| crystal | space group | system | measured | functional | remark | result |
|---|---|---|---|---|---|---|
| Li7Mg | No. 187 | (0001) plane strained biaxially by +0.8% | - | MACE-MPA-0 (machine-learned potential) | - | strain energy E_s 0.260 meV atom⁻¹; mean in-plane stress σ_∥ (positive = tensile) 0.267 GPa |
| Cs2S | P42/mnm | - | - | rev-vdW-DF2 | - | conduction-band effective mass 0.38 mₑ |
| PbSnSSe | No. 123 | - | - | PBE | - | a-axis lattice constant 4.264 angstrom; c-axis length 6.056 angstrom; mass per unit volume 6.589 g/cm³; average nearest-neighbor distance 3.015 angstrom |
| ScIn2GaN4 | No. 156 | (0001) plane strained biaxially by +2.4% | - | PBE | - | a-axis lattice constant 3.560 angstrom; c-axis length 10.99 angstrom; mass per unit volume 5.512 g/cm³; average nearest-neighbor distance 2.091 angstrom; min. N–1NN distance 1.959 angstrom; first-shell N bond distance (max.) 2.215 angstrom |
| CdZnO2 | No. 156 | [0001] axis strained uniaxially by -0.75% | - | PET-OMat-S (machine-learned potential) | - | strain energy E_s 0.295 meV atom⁻¹; σ (uniaxial, tension positive) -0.828 GPa |
| Lu2S3 | R-3c | +1% uniaxial strain along [11-20] | unstrained Lu2S3 (Al2O3 type, R-3c): a = 6.73, c = 18.21 Å; unstrained Lu2S3 (rhombohedral, R-3c): density 6.26 g/cm³ (298 K) | PBEsol | - | a-axis lattice constant 6.663 angstrom; c-axis length 17.96 angstrom; mass per unit volume 6.391 g/cm³; average nearest-neighbor distance 2.629 angstrom; min. Lu–1NN distance 2.629 angstrom; first-shell Lu bond distance (max.) 2.703 angstrom |
| KCdSb | No. 129 | (001) plane strained biaxially by -1% | - | PET-MAD-S 1.6 (machine-learned potential) | without LO-TO splitting | highest-frequency Γ mode without LO–TO splitting 145 cm-1 |
| TaWMo3P5 | No. 156 | (10-10) plane strained biaxially by -2.4% | - | PET-MAD-S 1.6 (machine-learned potential) | - | atomic volume 14 Å³ per atom |
| Sc4InN5 | No. 71 | - | - | SevenNet-0 (machine-learned potential) | - | G_H 97.33 GPa; aggregate Young's modulus Y (VRH) 249.2 GPa; Poisson's ratio (Voigt–Reuss–Hill average) 0.280; longitudinal wave velocity of the polycrystalline aggregate 7.868 km/s; polycrystalline transverse sound velocity 4.347 km/s; Debye temperature from elastic constants 634.2 K |
| Hf3SiGe2O12 | No. 3 | - | - | PBE | - | calculated smallest valence-to-conduction band gap at the same k-point 4.411 eV |
| Si3GePb2 | No. 22 | fixed Si3GeSn2 cell | - | r²SCAN | - | average nearest-neighbor distance 2.630 angstrom; avg. NN distance at the Pb site (6 neighbors) 2.889 angstrom |
| TaGaP | No. 189 | - | - | r²SCAN | - | density of states within about 0.2 eV of the Fermi energy 0.427 states/eV per atom |
| WGeSi | No. 107 | - | - | r²SCAN | - | wavenumber of the lowest-lying optical phonon at the Brillouin zone centre (negative if imaginary) 184.6 cm-1 |
| Sn2SiC | No. 8 | - | - | r²SCAN | - | atomic volume 20 Å³ per atom |
| BAs | P63/mmc | at 3 GPa | BAs (cubic, F-43m) at ambient pressure: bulk modulus 148 GPa | rev-vdW-DF2 | - | bulk modulus K 82 GPa |
| K4NaMnO4 | No. 59 | - | - | PBE+U | - | E_f -1.6 eV atom⁻¹ |
| ZrTiO4 | No. 18 | -1.5% biaxial (010) strain at constant perpendicular cell length | - | PBE | - | strain energy E_s 7.844 meV atom⁻¹; mean in-plane stress σ_∥ (positive = tensile) -6.934 GPa |
| Pb4Sb2S5Te2 | R-3m | -0.8% uniaxial strain along [1-100] | - | rev-vdW-DF2 | - | atomic volume 28 Å³ per atom |
| CoNi2B3 | C2/m | - | - | BLYP | - | calculated band-gap energy 0.0 eV |
| Ge4TeSe3 | No. 160 | under uniaxial strain of +3.6% in the [0001] direction, other dimensions fixed | - | PET-MAD-S 1.6 (machine-learned potential) | doubtful: it relaxed to a cell whose proportions differ from the given one's by over 8% | strain energy E_s 1.961 meV atom⁻¹; σ (uniaxial, tension positive) 0.621 GPa |
| MnFe3Ni3Co | Pmm2 | - | - | MEAM (force field) | - | atomic volume 11 Å³ per atom |
| Cu | - | - | volume 11.81 Å³/atom (diffraction) | PBE | - | atomic volume 12 Å³ per atom |
| Be3CdO4 | No. 6 | (001) plane strained biaxially by -1.5% | - | PBEsol | - | first-shell Cd bond distance (max.) 2.207 angstrom; strain component in the direction normal to (001) 1.287 % |
| Sr2RuTaO6 | No. 123 | (001) plane strained biaxially by -0.8% | - | SevenNet-0 (machine-learned potential) | - | atomic volume 13 Å³ per atom |